Computed values

cadmium indium chloride (Cd3In4Cl10) in I4/mmm
functional: r²SCAN+rVV10
atomic volume: 27.9 Å³ per atom

intermetallic Mg3Ag2Sn in P4/mmm
functional: r2SCAN meta-GGA
atomic volume: 19.9 Å³ per atom

erbium iron carbide (ErFeC2) in Amm2
functional: r2SCAN meta-GGA
atomic volume: 11.9 Å³ per atom

intermetallic Sc4IrAl3 in Pmmm
functional: r2SCAN meta-GGA
atomic volume: 18.4 Å³ per atom

ScHf5Zr2 in Fmm2
functional: r2SCAN meta-GGA
atomic volume: 22.8 Å³ per atom

tin bismuth antimonide (Sn2BiSb) in R-3m
functional: r²SCAN+rVV10
atomic volume: 29.6 Å³ per atom

C6H13NO3 in P-1
functional: r²SCAN+rVV10
atomic volume: 7.9 Å³ per atom
measured: volume 8.51 Å³/atom (173 K, diffraction)

cesium thallium calcium chloride (Cs2TlCa2Cl7) in I4/mmm
functional: r²SCAN+rVV10
atomic volume: 32.4 Å³ per atom